## ZrTiN (space group Pmmn)
HISS results
mean density of states in a window of roughly ±0.2 eV centred on E_F: 0.471 states/eV per atom

## W4S7Te (space group Pm), Se substituting for S (site 7 of 7), 1 in 28
HSE06+D3(BJ) results
computed maximum gap around the Fermi energy: 1.271 eV
computed ε(lowest unoccupied) − ε(highest occupied): 1.271 eV

## HfZr4C5 (space group C2/m), substitutional Ta on the Zr site (site 1 of 2), substitution level 1/12
r²SCAN+SOC results
mean density of states in a window of roughly ±0.4 eV centred on E_F: 0.144 states/eV per atom

## Sc4BiSe3 (space group I4/mmm)
MS0 results
mean density of states in a window of roughly ±0.4 eV centred on E_F: 0.556 states/eV per atom

## HfVS2Se2 (space group C2/m), 2D sheet, 2-layer
r²SCAN+D3(BJ) results
mean density of states in a window of roughly ±0.2 eV centred on E_F: 0.324 states/eV per atom
spin polarization P close to the Fermi level: 77.55 %
largest local spin magnetic moment μ_spin: 1.412 μ_B

## KScSeTe (space group R3m)
PBEsol results
bulk modulus B: 38 GPa

## CaAu4Ag2 (space group I4/mmm), (101) slab, t_film = 4.3 Å
r2SCAN results
computed VBM–CBM gap: 0.00 eV

## K2Te3 (space group Pnma), substitutional Rb on the K site, substitution level 1/24
LDA results
remark: doubtful: it includes the strain energy of another functional's geometry
substitution energy E_sub: 0.02 eV

## Ni2AlB2 (space group P2/m)
PBEsol results
V/N: 9.1 Å^3/atom

## YAuSi (space group P6_3/mmc), neutral vacancy on the Y sublattice, 24-atom cell, μ_i = μ_i(pure element)
PBEsol results
formation energy: 4.20 eV

## InS (space group Pnnm), Sb substituting for S, 1 in 16
HSE06 results
computed maximum gap around the Fermi energy: 1.062 eV
computed ε(lowest unoccupied) − ε(highest occupied): 0.000 eV
experiment: undoped InS (Pnnm): band gap 1.9 eV (single crystal, 300 K, optical measurements)

## Cs2CaCdI6, (10-10)-oriented slab, roughly 7 Å in thickness, outermost I sites occupied by Br
PBEsol results
computed smallest valence-to-conduction band gap at the same k-point: 2.794 eV

## MgZnSn (space group Cmc2_1), substitutional Cd on the Zn site, substitution level 1/8
r²SCAN+SOC results
remark: doubtful: it includes the strain energy of another functional's geometry
substitution energy E_sub: 0.23 eV

## LaSc2Rh9 (space group C2/m), Ni substituting for Rh (12-fold site), 1 in 27
HSE06 results
remark: doubtful: it includes the strain energy of another functional's geometry
substitution energy E_sub: 0.17 eV

## Zr2Pd2Au (space group Cmcm), (001) slab, t_film = 4.9 Å
r2SCAN results
work function Φ: 3.94 eV

## CaAuAgIn (space group F-43m)
PBEsol results
enthalpy of formation: -0.46 eV/atom